Calculated properties

Formula  Symmetry  Case  Theory  Remark  Result  observed
Rb2WCl6  Fm-3m  at 1 GPa  MACE-MPA-0 (machine-learned potential)  -  atomic volume 28.4 Å^3/atom  Rb2WCl6 (Fm-3m) at ambient pressure: volume = 27.42 Å³/atom (293 K, diffraction)
HfZr2CN2  P-3m1, No. 164  -  MACE-MPA-0 (machine-learned potential)  -  enthalpy of formation -1.53 eV per atom  -
TaNbC2  P4/mmm, No. 123  -  DFT-r2SCAN  -  density of electronic states g(E) within roughly 0.2 eV on either side of the Fermi level 0.323 states/eV per atom; mean carrier speed at the Fermi energy 8.887 10⁵ m/s  -
Mo  Fm-3m, No. 225  -  DFT-PBE  -  theoretical density 9.968 g/cc; mean nearest-neighbour (NN) spacing 2.827 Å; cell length a 3.999 Å; ⟨dNN⟩ (Mo site, 12-fold coordination) 2.827 Å  Mo (bc cubic, Im-3m): density = 10.2 g/cm³ (293 K)
hexagonal diamond Sn  P6_3/mmc, No. 194  -  PET-OMat-S (machine-learned potential)  -  atomic volume 36.8 Å^3/atom  Sn (I41/amd): volume = 27.06 Å³/atom (298 K, diffraction)
brookite TiO2  Pbca  -  rev-vdW-DF2  -  calculated minimum direct energy gap 2.264 eV  band gap = 3.0 eV (brookite)
MnS  R-3m, No. 166  biaxially strained by +3.6% in the (0001) plane  DFT-PBEsol  -  out-of-plane strain normal to (0001) -3.293 %  -
InTe  -  two-dimensional (2D) nanosheet  DFT-r2SCAN  -  calculated minimum direct energy gap 1.919 eV  -
YCoO3  R-3c, No. 167  -  PET-OMat-S (machine-learned potential)  -  atomic volume 10.4 Å^3/atom  -
NiSe  F-43m, No. 216  -  DFT-PBEsol  -  bulk modulus B0 104 GPa  -
RbKAl2Cl8  Cmmm  -  DFT-PBEsol  doubtful  mh* (harmonic average over directions) 3.123 mₑ  -
NiCl2  -  two-dimensional (2D) nanosheet, biaxial in-plane strain ε = +1.2%  DFT-r2SCAN  -  total magnetic moment per atom 0.67 μB per atom  -
tetragonal CuMnAs  -  biaxially strained by +3% in the (001) plane  DFT-PBE  -  out-of-plane strain normal to (001) -2.056 %  -
Ta3Ni20B6  Fm-3m  -  DFT-PBE  -  cell length a 10.57 Å  -
MoSn2S6  C2/m  -2% uniaxial strain along [100]  rev-vdW-DF2  -  cell length a 19.11 Å; b 3.533 Å; unit-cell edge length c 5.684 Å; theoretical density 4.552 g/cc; mean nearest-neighbour (NN) spacing 2.485 Å; min. Sn–1NN distance 2.559 Å  -
CuAuSn8  C222, No. 21  -  PET-OMat-S (machine-learned potential)  -  isotropic shear modulus μ (Hill approximation) 10.71 GPa; polycrystalline Young's modulus (Hill) 29.85 GPa; ν (Hill average) 0.394; longitudinal sound velocity vl (polycrystalline) 2.793 km s⁻¹; aggregate shear-wave velocity VS 1.167 km s⁻¹; θD from the mean sound velocity 133.4 K  -